DFT results

crystal & space group & system & observed & functional & remark & result \\
\hline
TaC & #189 & - & TaC (Fm-3m): volume 11.04 Å³/atom (diffraction) & SCAN & - & volume per atom 12 Å³/atom \\
Ta$_2$O$_5$ & #12 & +1.5% shear strain between [001] and [010] & - & PET-OMat-S (machine-learned potential) & - & strain energy per atom 0.266 meV atom⁻¹; τ 0.331 GPa \\
NaIF & #139 & - & - & DFT-HSE06 & - & calculated minimum vertical band gap 1.571 eV; directional harmonic mean hole mass ⟨1/m$_h$*⟩⁻¹ 0.782 m_e \\
CoNiAl$_2$ & #38 & - & - & DFT-PBEsol & - & formation enthalpy -0.4 eV/atom \\
Sn3Zn2Te5 & R-3m & - & - & PET-OMat-S (machine-learned potential) & - & Hill shear modulus 9.78 GPa; modulus of elasticity (Hill average) 27.23 GPa; elastic stiffness coefficient c$_{11}$ 53.76 GPa; elastic stiffness coefficient c$_{12}$ 37.01 GPa; elastic stiffness coefficient c$_{13}$ 31.81 GPa; elastic stiffness coefficient c$_{33}$ 68.72 GPa \\
Mo$_3$Si$_4$Ge$_2$ & #5 & - & - & DFT-r2SCAN & - & density 7.248 g/cm^3; mean nearest-neighbour (NN) spacing 2.570 angstrom; unit-cell edge length a 4.652 angstrom; unit-cell parameter b 8.081 angstrom; unit-cell parameter c 6.648 angstrom; interaxial angle β in the conventional cell 90.24 ° \\
CoPt$_6$In & #123 & - & - & DFT-PBEsol & not the ground state & net spin moment 0.4 μB/atom \\
CrMn$_2$Ir$_3$ & #38 & on the lattice of CrIr3Ru2 & - & DFT-PBEsol & doubtful & DOS within ~0.2 eV of E$_F$ 1.004 states/eV per atom; spin polarization near E$_F$ 5.96 %; maximum spin magnetic moment on a single atom 1.610 μ_B \\